Calculated properties

DFT-PBEsol gives W2InCuO8 (space group P2) (+1% axial strain in the [001] direction) a volume per atom of 11.5 Å³/atom. In the lab, unstrained W2InCuO8 (C2/c) shows a volume of 11.68 Å³/atom (diffraction).

rev-vdW-DF2 predicts that Cr4OS3Cl4 (space group Pmm2) has a volume per atom of 19.0 Å³/atom.

MACE-MPA-0 (machine-learned potential) predicts that Sn2SrBaS6 (space group Imm2) has a volume per atom of 25.4 Å³/atom.

SevenNet-l3i5 (machine-learned potential) predicts that Zr2HfGeO8 (space group Pm) has a volume per atom of 20.0 Å³/atom.

DFT (LDA) gives HfWN2 (space group P-6m2) a volume per atom of 10.6 Å³/atom.

DFT-PBEsol gives β-tin germanium a volume per atom of 18.3 Å³/atom. Experimentally, Ge (Fd-3m) has a volume of 22.63 Å³/atom (298 K, diffraction).

DFT-PBEsol gives Al2B2N3P (space group Amm2) a volume per atom of 9.9 Å³/atom.

PET-OMat-S (machine-learned potential) predicts that CrB-type nickel monoboride has a volume per atom of 8.0 Å³/atom. Measurements on it find a volume of 8.02 Å³/atom (diffraction).

PBE+D3(BJ) gives SnGeSSe3 (space group P3m1) (-0.8% biaxial strain in the (0001) plane) a volume per atom of 23.0 Å³/atom.

rVV10 predicts that Ni11Ge2Te4 (space group P4mm) (at 4 GPa) has a volume per atom of 15.2 Å³/atom.

DFT-PBE predicts that ZrHf3O8 (space group C2/m) has a volume per atom of 12.6 Å³/atom.

DFT-PBE gives SnSi7C8 (space group P3m1) ((0001) in-plane biaxial strain of -0.8%) a volume per atom of 11.0 Å³/atom.

DFT-PBEsol gives Mo2Ni3P (space group P63/mmc) (-1.5% biaxial strain in the (10-10) plane) a volume per atom of 11.4 Å³/atom.

WC gives HfTi2C3 (space group P-3m1) a volume per atom of 10.8 Å³/atom.

DFT-PBE predicts that AuC6 (space group P6/mmm) (at 9 GPa) has a volume per atom of 10.9 Å³/atom.

PBE+D3(BJ) gives calcium magnesium nitride (space group P-3m1) a volume per atom of 12.9 Å³/atom.